Computed values

formula & space group & system & experiment & theory & remark & result \\
\hline
Tl2SrPbI6 & C2/m & - & - & revPBE & doubtful: it includes the strain energy of another functional's geometry & formation energy -1.02 eV atom⁻¹ \\
HgBa2CuO4 & P4/mmm & Bi substituting for Hg, 1 in 4 & - & GGA-PBEsol & - & DOS within ~0.4 eV of EF 0.173 states/eV per atom \\
ordered In0.25Ga0.75As & R3m & Si_Ga center (site 2 of 3), substitution level 1/12 & - & GGA-PBE & - & lattice constant a 4.156 Å; lattice constant c 40.64 Å; doped-site bond distance d_avg, averaged over the 4 nearest neighbours 2.466 Å; volumetric strain based on volume per atom 0.418 % \\
ScAlN2 & P3m1 & neutral N vacancy (next to 3 Al and 1 Sc), 36-atom cell & - & GGA-PBEsol & - & average outward relaxation of the first-neighbor shell around the defect 0.037 Å; largest displacement magnitude among host-lattice atoms 0.121 Å \\
SnSi2C3 & Imm2 & nanosheet, 1-layer slab & - & PET-MAD-S 1.6 (machine-learned potential) & doubtful: it includes the strain energy of another functional's geometry & formation energy 0.56 eV atom⁻¹ \\
Cd2SnO4(010) surface & Pbam & 10.1 Å slab & - & PBE+D3 & doubtful: it includes the strain energy of another functional's geometry & surface energy per unit area 1.09 J m⁻² \\
Cu2As & P4/nmm & (100) surface, 7.5 Å film & - & r²SCAN & - & average nearest-neighbor distance 2.406 Å; z_max − z_min of the slab's atomic positions 6.120 Å; minimum distance between any two atoms 2.367 Å \\
K2Au2GeSe4 & Fddd & (001) surface, 11.8 Å film & - & r²SCAN & - & electron affinity 3.31 eV \\
ordered Si0.5Ge0.5As0.5P0.5 & - & nanosheet & - & RPBE & - & VBM depth below vacuum 5.49 eV \\
alpha-WO3 & P4/nmm & P_O center (next to 1 W), -0.8% biaxial strain in the (001) plane, 1/24 doping & - & LDA & - & lattice constant a 5.263 Å; lattice constant c 4.160 Å; mean dopant–nearest-neighbour distance 2.199 Å; volumetric strain based on volume per atom 6.625 % \\
ordered Zr0.5Ti0.5GeSi & C2 & - & - & PET-MAD-S 1.6 (machine-learned potential) & - & lowest ω_opt(Γ) (< 0 if imaginary) 89.08 cm-1 \\
ordered W0.6Mo0.4Si2 & C2/m & - & - & r²SCAN & - & lattice constant a 19.77 Å; lattice constant b 4.540 Å; lattice constant c 4.517 Å \\
ZrNbC2(11-20) surface & R-3m & 8.0 Å slab & - & GGA-PBEsol & - & DOS within ~0.2 eV of EF 0.295 states/eV per atom \\
SnP3 & R-3m & (10-11) surface, 16.3 Å film & - & GGA-PBEsol & - & average nearest-neighbor distance 2.325 Å; z_max − z_min of the slab's atomic positions 14.12 Å; minimum distance between any two atoms 2.193 Å \\
In2AlSb3 & I-4m2 & V_Al^{0} center, supercell of 30 atoms & - & GGA-PBE & - & average outward relaxation of the first-neighbor shell around the defect -0.235 Å; largest displacement magnitude among host-lattice atoms 0.249 Å \\
Ti2AsPCl2 & Pm & nanosheet, 2 layers thick & - & PBE+D3(BJ) & doubtful & electron affinity 4.47 eV \\
NbW2MoSe8 & Pmm2 & Sb_Se center (next to 2 Nb and 1 W), 12.5% Sb substitution & - & r2SCAN+D3(BJ) & doubtful: the average over energy may be far from the value at the Fermi level itself, and can even change the other way & DOS within ~0.4 eV of EF 0.242 states/eV per atom \\
SnSb2Se2Te2 & R3m & Li_Sn center, substitution level 1/4 & - & LDA & doubtful: it includes the strain energy of another functional's geometry & ΔE_sub -0.92 eV \\
HfCd(110) surface & P4/nmm & 8.6 Å slab & - & GGA-PBEsol & - & average nearest-neighbor distance 2.967 Å; z_max − z_min of the slab's atomic positions 6.304 Å; minimum distance between any two atoms 2.940 Å \\
FeNbSe4 & P-6m2 & - & - & rev-vdW-DF2 & - & lattice constant a 3.389 Å; lattice constant c 12.23 Å \\
ordered Hf0.5Ti0.5O2 & P21/m & - & HfTiO4 (orthorhombic alpha-PbO2 type, disordered, Pbcn): formation enthalpy -2034 kJ/mol, or -3.513 eV/atom (powder, 298 K, oxide-melt solution calorimetry with tabulated oxide enthalpies) & MACE-MPA-0 (machine-learned potential) & doubtful & formation energy -3.41 eV atom⁻¹ \\
4H-Ge(0001) surface & P63/mmc & H-terminated 13.3 Å slab & - & GGA-PBE & - & electron affinity 4.28 eV \\
alpha-ZrNBr & - & - & - & LDA & - & harmonic mean of the directional hole effective masses 0.671 m_0 \\
ordered W0.5Mo0.5Se2 & P-6m2 & Sb_W center, substitution level 1/4 & - & r2SCAN+D3(BJ) & - & lattice constant a 3.392 Å; lattice constant c 12.86 Å; doped-site bond distance d_avg, averaged over the 6 nearest neighbours 2.671 Å; volumetric strain based on volume per atom 4.241 % \\
Ta2O5(100) surface & Pmmn & 9.7 Å slab & - & r²SCAN & - & VBM depth below vacuum 6.44 eV \\
orthorhombic InS(010) surface & - & 21.4 Å slab & - & GGA-PBEsol & - & surface energy per unit area 0.77 J m⁻² \\
rock-salt LiCl(110) surface & Fm-3m & 7.2 Å slab & - & MS2 & - & electron affinity 1.36 eV \\
HfSiSe & P4/nmm & H_i^{0} center, supercell of 24 atoms & - & r²SCAN & - & calculated HOMO-LUMO energy gap ΔEHL 0.000 eV \\
CaZnMn4Se8 & F-43m & - & - & r²SCAN & not the ground state & DOS within ~0.4 eV of EF 0.395 states/eV per atom; spin polarization near EF 99.80 %; maximum atom-resolved spin moment 3.973 μB \\
CaSn3SeS3 & P4/mmm & - & - & MACE-MPA-0+D3(BJ) (machine-learned potential) & - & Voigt–Reuss–Hill shear modulus 21.04 GPa; isotropic Young's modulus in the Voigt–Reuss–Hill (VRH) scheme 56.31 GPa; ω_max(Γ) of the simulation cell 208.2 cm-1; ΔH_mix relative to CaSn3Se4 (Pm-3m) and CaSn3S4 (Pm-3m) 8.599 meV atom⁻¹ \\
ordered HgTe0.75S0.25 & P-43m & Cl_Te center, substitution level 1/12 & - & PET-OMAD-S+D3(BJ) (machine-learned potential) & - & ΔE_sub -0.73 eV \\
MgZn5S2Se3Te & Pm & - & - & LAK & - & calculated bandgap 1.70 eV \\